[DFT (PBEsol)] Ca2Co3Cu (space group R-3m): density of electronic states g(E) within roughly 0.2 eV on either side of the Fermi level = 0.778 states/eV per atom, spin polarization near the Fermi level = -42.24 %, GH = 45.24 GPa, aggregate Young's modulus Y (VRH) = 117.1 GPa, elastic stiffness constant C11 = 168.2 GPa, elastic stiffness constant C12 = 79.93 GPa
[rVV10] Ti₆IrPd (space group I4/mmm): density of electronic states g(E) within roughly 0.2 eV on either side of the Fermi level = 1.207 states/eV per atom
[DFT (PBEsol)] LaIrAl3 (space group I4mm): density of electronic states g(E) within roughly 0.2 eV on either side of the Fermi level = 0.618 states/eV per atom, GH = 36.92 GPa, aggregate Young's modulus Y (VRH) = 98.46 GPa, elastic stiffness constant C11 = 145.5 GPa, elastic stiffness constant C12 = 56.80 GPa, elastic stiffness constant C13 = 81.03 GPa
[hybrid DFT (HSE06)] YHfN2 (space group R-3m): density of electronic states g(E) within roughly 0.2 eV on either side of the Fermi level = 0.184 states/eV per atom, average band velocity magnitude at EF = 10.34 10⁵ m/s
[DFT (r2SCAN)] Nb2Ru3Co (space group R-3m), on the lattice of Nb2Fe3Co: density of electronic states g(E) within roughly 0.2 eV on either side of the Fermi level = 1.058 states/eV per atom
[OFR2] FeNi₃ (space group I4/mmm), in the FePd₃ lattice: density of electronic states g(E) within roughly 0.2 eV on either side of the Fermi level = 1.167 states/eV per atom, average band velocity magnitude at EF = 2.278 10⁵ m/s, spin polarization near the Fermi level = -68.72 %, maximum spin magnetic moment on a single atom = 3.205 Bohr magnetons; vs measured: unstrained FeNi3 (Pm-3m): ordered moment = 2.75 μB (for Fe, neutron diffraction)
[vdW-DF2] Mg₂In (space group P-62m) (remark: doubtful): density of electronic states g(E) within roughly 0.2 eV on either side of the Fermi level = 0.401 states/eV per atom
[AM05] InB₂AlSb₄ (space group R3m): density of electronic states g(E) within roughly 0.2 eV on either side of the Fermi level = 0.151 states/eV per atom